{"formula": "ZrSSe", "sg": "P3m1", "xc": "PBE+D3(BJ)", "volume [Å³ per atom]": 22.9}
{"formula": "Mn7FeNi8", "sg": "Fmmm", "xc": "PBE", "volume [Å³ per atom]": 12.3}
{"formula": "cubic CsPbBr3", "sg": "Pm-3m", "case": "+1% biaxial strain in the (111) plane", "experimental value": "unstrained CsPbBr3 (Pm-3m): volume 40.45 Å³/atom (diffraction)", "xc": "PET-OMat-S (machine-learned potential)", "volume [Å³ per atom]": 43.6}
{"formula": "wurtzite CdSe", "sg": "P63mc, No. 186", "case": "uniaxial strain ∥ [0001]: +1%", "experimental value": "unstrained CdSe (P63mc): volume 28.05 Å³/atom (diffraction)", "xc": "PBEsol", "volume [Å³ per atom]": 28.1}
{"formula": "CuO", "sg": "Cmcm", "case": "at 1 GPa", "experimental value": "CuO (C2/c) at ambient pressure: volume 9.85 Å³/atom (diffraction)", "xc": "LDA", "volume [Å³ per atom]": 10.0}
{"formula": "Ca6SnO8", "sg": "Fm-3m, No. 225", "xc": "PBEsol", "volume [Å³ per atom]": 14.3}
{"formula": "Zn2Br3I", "sg": "P-6m2, No. 187", "xc": "LDA", "volume [Å³ per atom]": 28.5}
{"formula": "NbCrGe", "sg": "P3m1", "xc": "PBEsol", "volume [Å³ per atom]": 15.4}